formula, space group, system, functional, volume [Å³ per atom], measured
tetragonal GaP, P42/mnm, -, r2SCAN, 21.4, GaP (F-43m): volume 20.24 Å³/atom (diffraction)
rhombohedral PbNb2O6, R3m, NSP calculation, r²SCAN+rVV10, 14.0, -